ZnBeTe2 [Pmc21] was studied in r²SCAN+rVV10 (remark: without LO-TO splitting), where its highest phonon wavenumber at q = 0 (without LO–TO splitting) equals 470 cm⁻¹.

cubic P2Sr4Te [Fd-3m] was studied in r²SCAN+rVV10 (remark: without LO-TO splitting), where its highest phonon wavenumber at q = 0 (without LO–TO splitting) equals 278 cm⁻¹.

cubic Ba2LaO6Sb [Pn-3] was studied in r²SCAN (remark: has imaginary modes; without LO-TO splitting), where its highest phonon wavenumber at q = 0 (without LO–TO splitting) equals 735 cm⁻¹.

Within r²SCAN, rhombohedral B2BaGa2O7 [R32] (remark: has imaginary modes; without LO-TO splitting) is found to have a highest phonon wavenumber at q = 0 (without LO–TO splitting) of 1257 cm⁻¹.

orthorhombic AlMnO5Sr2 [Ima2] was studied in r²SCAN+U (remark: without LO-TO splitting), where its highest phonon wavenumber at q = 0 (without LO–TO splitting) equals 813 cm⁻¹.

Within r²SCAN+U, rhombohedral nickel orthotellurate [R3] (remark: without LO-TO splitting) is found to have a highest phonon wavenumber at q = 0 (without LO–TO splitting) of 678 cm⁻¹. As measured, Ni3TeO6 (R3) has a highest zone-centre phonon of 693 cm⁻¹ (single crystal, 4 K, polarized Raman).

Within r²SCAN, YCu3S3 [R-3] (remark: without LO-TO splitting) is found to have a highest phonon wavenumber at q = 0 (without LO–TO splitting) of 328 cm⁻¹.

tetragonal As2Cr2Sr [I4/mmm] was studied in r²SCAN (remark: without LO-TO splitting), where its highest phonon wavenumber at q = 0 (without LO–TO splitting) equals 256 cm⁻¹.